{"compound": "AlInO3", "space_group": "R3c, No. 161", "method": "SevenNet-l3i5+D3(BJ) (machine-learned potential)", "arithmetic mean of the Voigt and Reuss shear moduli [GPa]": 97.27, "VRH-averaged elastic modulus E [GPa]": 245.9, "stiffness matrix element C11 [GPa]": 363.2, "stiffness matrix element C12 [GPa]": 151.6, "stiffness matrix element C13 [GPa]": 86.83, "stiffness matrix element C33 [GPa]": 240.1}
{"compound": "Ag3CuO2", "space_group": "R-3m, No. 166", "method": "MACE-MPA-0 (machine-learned potential)", "arithmetic mean of the Voigt and Reuss shear moduli [GPa]": 1.86, "VRH-averaged elastic modulus E [GPa]": 5.53, "highest Gamma-point phonon wavenumber of the calculated cell [cm⁻¹]": 580.9, "ΔH_mix relative to Cu2O (Pn-3m) and Ag2O (Pn-3m) [meV atom⁻¹]": -11.85, "polycrystalline Poisson's ratio ν (Hill average)": 0.486}
{"compound": "PdAu7", "space_group": "Fm-3m", "method": "EAM (force field)", "arithmetic mean of the Voigt and Reuss shear moduli [GPa]": 30.49, "VRH-averaged elastic modulus E [GPa]": 86.32, "stiffness matrix element C11 [GPa]": 192.4, "stiffness matrix element C12 [GPa]": 159.9, "stiffness matrix element C44 [GPa]": 46.42, "highest Gamma-point phonon wavenumber of the calculated cell [cm⁻¹]": 140.5}
{"compound": "Ni8PdPtCo2", "space_group": "Pm, No. 6", "method": "PET-OMat-S (machine-learned potential)", "arithmetic mean of the Voigt and Reuss shear moduli [GPa]": 84.02, "VRH-averaged elastic modulus E [GPa]": 220.2, "highest Gamma-point phonon wavenumber of the calculated cell [cm⁻¹]": 273.6, "polycrystalline Poisson's ratio ν (Hill average)": 0.311, "polycrystalline P-wave velocity [km s⁻¹]": 5.387, "transverse sound velocity vt of the polycrystalline aggregate [km s⁻¹]": 2.824}
{"compound": "LiZnP", "space_group": "F-43m", "method": "BLYP", "arithmetic mean of the Voigt and Reuss shear moduli [GPa]": 44.45, "VRH-averaged elastic modulus E [GPa]": 104.9, "stiffness matrix element C11 [GPa]": 111.5, "stiffness matrix element C12 [GPa]": 26.36, "stiffness matrix element C44 [GPa]": 45.76, "polycrystalline Poisson's ratio ν (Hill average)": 0.180}
{"compound": "PdPtSi", "space_group": "P-62m, No. 189", "method": "PET-OMAD-S (machine-learned potential)", "arithmetic mean of the Voigt and Reuss shear moduli [GPa]": 55.94, "VRH-averaged elastic modulus E [GPa]": 154.1, "stiffness matrix element C11 [GPa]": 292.9, "stiffness matrix element C12 [GPa]": 201.6, "stiffness matrix element C13 [GPa]": 175.4, "stiffness matrix element C33 [GPa]": 225.1}
{"compound": "ordered Hf0.5Ti0.5S2", "space_group": "Pc, No. 7", "method": "MACE-MPA-0 (machine-learned potential)", "arithmetic mean of the Voigt and Reuss shear moduli [GPa]": 36.26, "VRH-averaged elastic modulus E [GPa]": 92.06, "polycrystalline Poisson's ratio ν (Hill average)": 0.269, "polycrystalline P-wave velocity [km s⁻¹]": 4.669, "transverse sound velocity vt of the polycrystalline aggregate [km s⁻¹]": 2.623, "elastic-constant Debye temperature TD [K]": 327.8}
{"compound": "BiSbBr6", "space_group": "R3, No. 146", "method": "optB88-vdW", "arithmetic mean of the Voigt and Reuss shear moduli [GPa]": 6.23, "VRH-averaged elastic modulus E [GPa]": 16.06, "stiffness matrix element C11 [GPa]": 23.20, "stiffness matrix element C12 [GPa]": 10.23, "stiffness matrix element C13 [GPa]": 7.13}
{"compound": "Mg4AsBr3Cl2", "space_group": "P-62m, No. 189", "method": "PET-OMAD-S+D3(BJ) (machine-learned potential)", "arithmetic mean of the Voigt and Reuss shear moduli [GPa]": 9.99, "VRH-averaged elastic modulus E [GPa]": 27.40, "stiffness matrix element C11 [GPa]": 47.44, "stiffness matrix element C12 [GPa]": 43.06, "stiffness matrix element C13 [GPa]": 11.95, "stiffness matrix element C33 [GPa]": 90.95}
{"compound": "ordered In0.5Ga0.5AlO3", "space_group": "R3, No. 146", "method": "DFT-PBEsol", "arithmetic mean of the Voigt and Reuss shear moduli [GPa]": 101.3, "VRH-averaged elastic modulus E [GPa]": 262.0, "highest Gamma-point phonon wavenumber of the calculated cell [cm⁻¹]": 677.9, "ΔH_mix relative to InAlO3 (R32) and GaAlO3 (R32) [meV atom⁻¹]": 3.790, "polycrystalline Poisson's ratio ν (Hill average)": 0.293, "polycrystalline P-wave velocity [km s⁻¹]": 7.813}
{"compound": "PtNiGeSi", "space_group": "Pm, No. 6", "method": "PET-OMat-S (machine-learned potential)", "arithmetic mean of the Voigt and Reuss shear moduli [GPa]": 49.21, "VRH-averaged elastic modulus E [GPa]": 132.3, "highest Gamma-point phonon wavenumber of the calculated cell [cm⁻¹]": 414.5, "ΔH_mix relative to Ni2GeSi (P21/m) and Pt2GeSi (P21/m) [meV atom⁻¹]": 16.52}
{"compound": "ordered Mg0.5Hg0.5Se0.5Te0.25S0.25", "space_group": "Pm, No. 6", "method": "DFT-PBE", "arithmetic mean of the Voigt and Reuss shear moduli [GPa]": 14.10, "VRH-averaged elastic modulus E [GPa]": 38.00, "highest Gamma-point phonon wavenumber of the calculated cell [cm⁻¹]": 285.1}
{"compound": "Ti2N2O", "space_group": "Cmc21, No. 36", "method": "SevenNet-0 (machine-learned potential)", "arithmetic mean of the Voigt and Reuss shear moduli [GPa]": 24.03, "VRH-averaged elastic modulus E [GPa]": 60.76, "polycrystalline Poisson's ratio ν (Hill average)": 0.264, "polycrystalline P-wave velocity [km s⁻¹]": 5.160, "transverse sound velocity vt of the polycrystalline aggregate [km s⁻¹]": 2.922, "elastic-constant Debye temperature TD [K]": 380.1}
{"compound": "VNbBiTaLi4O12", "space_group": "R3, No. 146", "method": "MACE-MPA-0 (machine-learned potential)", "arithmetic mean of the Voigt and Reuss shear moduli [GPa]": 42.78, "VRH-averaged elastic modulus E [GPa]": 112.2, "stiffness matrix element C11 [GPa]": 166.3, "stiffness matrix element C12 [GPa]": 68.68, "stiffness matrix element C13 [GPa]": 57.59, "stiffness matrix element C33 [GPa]": 196.1}
{"compound": "ordered Sn0.5Ge0.5", "space_group": "P63mc, No. 186", "method": "GFN1-xTB (tight binding)", "arithmetic mean of the Voigt and Reuss shear moduli [GPa]": 23.32, "VRH-averaged elastic modulus E [GPa]": 62.51, "stiffness matrix element C11 [GPa]": 98.03, "stiffness matrix element C12 [GPa]": 51.20, "stiffness matrix element C13 [GPa]": 43.16, "stiffness matrix element C33 [GPa]": 115.2}
{"compound": "AgI", "space_group": "F-43m, No. 216", "method": "PET-OMat-S (machine-learned potential)", "arithmetic mean of the Voigt and Reuss shear moduli [GPa]": 5.27, "VRH-averaged elastic modulus E [GPa]": 14.81, "stiffness matrix element C11 [GPa]": 29.62, "stiffness matrix element C12 [GPa]": 24.58, "stiffness matrix element C44 [GPa]": 8.58, "experiment": "AgI (wurtzite, P63mc): shear modulus = 4.39 GPa (298 K, Hill average of measured single-crystal constants, ultrasonic pulse); AgI (β, P63mc): Young's modulus = 12 GPa"}
{"compound": "SnGeSi2O8", "space_group": "Cmm2", "method": "MACE-MPA-0 (machine-learned potential)", "arithmetic mean of the Voigt and Reuss shear moduli [GPa]": 144.2, "VRH-averaged elastic modulus E [GPa]": 357.6, "polycrystalline Poisson's ratio ν (Hill average)": 0.240}
{"compound": "SnZnHf4", "space_group": "C2/m, No. 12", "method": "PET-OMat-S (machine-learned potential)", "arithmetic mean of the Voigt and Reuss shear moduli [GPa]": 47.78, "VRH-averaged elastic modulus E [GPa]": 124.4}
{"compound": "Pd3Mn3SiGe2", "space_group": "P-62m, No. 189", "method": "MACE-MPA-0 (machine-learned potential)", "arithmetic mean of the Voigt and Reuss shear moduli [GPa]": 52.76, "VRH-averaged elastic modulus E [GPa]": 138.7, "stiffness matrix element C11 [GPa]": 227.3, "stiffness matrix element C12 [GPa]": 99.51, "stiffness matrix element C13 [GPa]": 103.6, "stiffness matrix element C33 [GPa]": 120.6}
{"compound": "InGaN2", "space_group": "P-4m2", "method": "DFT-PBE", "arithmetic mean of the Voigt and Reuss shear moduli [GPa]": 71.60, "VRH-averaged elastic modulus E [GPa]": 183.9, "ΔH_mix relative to GaN (F-43m) and InN (F-43m) [meV atom⁻¹]": 48.01, "polycrystalline Poisson's ratio ν (Hill average)": 0.284, "polycrystalline P-wave velocity [km s⁻¹]": 6.097, "transverse sound velocity vt of the polycrystalline aggregate [km s⁻¹]": 3.348}
{"compound": "Ga2Te2S", "space_group": "Cc, No. 9", "method": "r2SCAN+rVV10", "arithmetic mean of the Voigt and Reuss shear moduli [GPa]": 15.63, "VRH-averaged elastic modulus E [GPa]": 40.26, "highest Gamma-point phonon wavenumber of the calculated cell [cm⁻¹]": 325.6, "polycrystalline Poisson's ratio ν (Hill average)": 0.288, "polycrystalline P-wave velocity [km s⁻¹]": 3.259, "transverse sound velocity vt of the polycrystalline aggregate [km s⁻¹]": 1.779}
{"compound": "Ca6As3BrCl2", "space_group": "P31m", "method": "PET-OMat-S (machine-learned potential)", "arithmetic mean of the Voigt and Reuss shear moduli [GPa]": 8.42, "VRH-averaged elastic modulus E [GPa]": 23.24, "highest Gamma-point phonon wavenumber of the calculated cell [cm⁻¹]": 239.4, "ΔH_mix relative to Ca2AsCl (P3m1) and Ca2AsBr (P3m1) [meV atom⁻¹]": 1.991, "polycrystalline Poisson's ratio ν (Hill average)": 0.381}
{"compound": "ordered Cd0.5Zn0.5Cl2", "space_group": "P2/m, No. 10", "method": "PBE+D3(BJ)", "arithmetic mean of the Voigt and Reuss shear moduli [GPa]": 10.94, "VRH-averaged elastic modulus E [GPa]": 28.25}
{"compound": "ordered InSb0.25P0.75", "space_group": "P-43m, No. 215", "method": "PET-MAD-S 1.6 (machine-learned potential)", "arithmetic mean of the Voigt and Reuss shear moduli [GPa]": 26.60, "VRH-averaged elastic modulus E [GPa]": 69.29, "highest Gamma-point phonon wavenumber of the calculated cell [cm⁻¹]": 294.9, "ΔH_mix relative to InP (F-43m) and InSb (F-43m) [meV atom⁻¹]": 45.83, "polycrystalline Poisson's ratio ν (Hill average)": 0.303, "HV (empirical estimate) [GPa]": 4.016}
{"compound": "Ba3CaTi4O12", "space_group": "Im-3m", "method": "rigid-ion Morse (force field)", "arithmetic mean of the Voigt and Reuss shear moduli [GPa]": 86.45, "VRH-averaged elastic modulus E [GPa]": 220.9, "highest Gamma-point phonon wavenumber of the calculated cell [cm⁻¹]": 712.6}
{"compound": "Sc2O3", "space_group": "R-3c, No. 167", "method": "DFT-PBE", "arithmetic mean of the Voigt and Reuss shear moduli [GPa]": 81.83, "VRH-averaged elastic modulus E [GPa]": 212.2, "stiffness matrix element C11 [GPa]": 307.8, "stiffness matrix element C12 [GPa]": 146.5, "stiffness matrix element C13 [GPa]": 107.6, "stiffness matrix element C33 [GPa]": 246.2, "experiment": "Sc2O3 (Ia-3): shear modulus = 90.5 GPa (on a polycrystal); Sc2O3 (cubic, Ia-3): Young's modulus = 220 GPa (293 K)"}
{"compound": "Pt2CuAl6", "space_group": "P-3m1", "method": "PET-MAD-S 1.6 (machine-learned potential)", "arithmetic mean of the Voigt and Reuss shear moduli [GPa]": 43.12, "VRH-averaged elastic modulus E [GPa]": 114.9, "stiffness matrix element C11 [GPa]": 169.1, "stiffness matrix element C12 [GPa]": 86.89, "stiffness matrix element C13 [GPa]": 82.02, "stiffness matrix element C33 [GPa]": 187.7}
{"compound": "ordered Ga0.25Al0.75P0.25Sb0.25As0.5", "space_group": "Pm, No. 6", "method": "PET-OMAD-S (machine-learned potential)", "arithmetic mean of the Voigt and Reuss shear moduli [GPa]": 33.88, "VRH-averaged elastic modulus E [GPa]": 86.45, "highest Gamma-point phonon wavenumber of the calculated cell [cm⁻¹]": 411.3, "ΔH_mix relative to GaAl3PAs3 (Pm) and GaAl3PSb3 (Pm) [meV atom⁻¹]": 19.78, "polycrystalline Poisson's ratio ν (Hill average)": 0.276, "HV (empirical estimate) [GPa]": 5.116}
{"compound": "Nb", "space_group": "Im-3m", "method": "DFT-PBE", "arithmetic mean of the Voigt and Reuss shear moduli [GPa]": 28.22, "VRH-averaged elastic modulus E [GPa]": 80.23, "stiffness matrix element C11 [GPa]": 249.1, "stiffness matrix element C12 [GPa]": 131.0, "stiffness matrix element C44 [GPa]": 16.35, "polycrystalline Poisson's ratio ν (Hill average)": 0.421, "experiment": "shear modulus = 37.5 GPa (bcc, polycrystal, 298 K), Young's modulus = 104.9 GPa (bcc), C11 = 247 GPa (single crystal, 300 K), C12 = 139 GPa (bcc, single crystal), C44 = 28.7 GPa (bcc, 298 K), Poisson's ratio = 0.39 (298 K)"}
{"compound": "ZrTiFe2H2", "space_group": "Amm2", "method": "MACE-MPA-0 (machine-learned potential)", "arithmetic mean of the Voigt and Reuss shear moduli [GPa]": 49.79, "VRH-averaged elastic modulus E [GPa]": 134.6}
{"compound": "ordered W0.75Mo0.25SeTe0.75S0.25", "space_group": "Pm, No. 6", "method": "PET-OMat-S+D3(BJ) (machine-learned potential)", "arithmetic mean of the Voigt and Reuss shear moduli [GPa]": 32.75, "VRH-averaged elastic modulus E [GPa]": 81.61, "highest Gamma-point phonon wavenumber of the calculated cell [cm⁻¹]": 385.4, "ΔH_mix relative to W3MoSe4Te4 (Pm) and W3MoSe4S4 (Pm) [meV atom⁻¹]": 10.13, "polycrystalline Poisson's ratio ν (Hill average)": 0.246}
{"compound": "AlGa5As5Sb", "space_group": "P3m1, No. 156", "method": "GFN1-xTB (tight binding)", "arithmetic mean of the Voigt and Reuss shear moduli [GPa]": 24.98, "VRH-averaged elastic modulus E [GPa]": 65.46, "stiffness matrix element C11 [GPa]": 90.83, "stiffness matrix element C12 [GPa]": 47.47, "stiffness matrix element C13 [GPa]": 30.37, "stiffness matrix element C33 [GPa]": 120.5}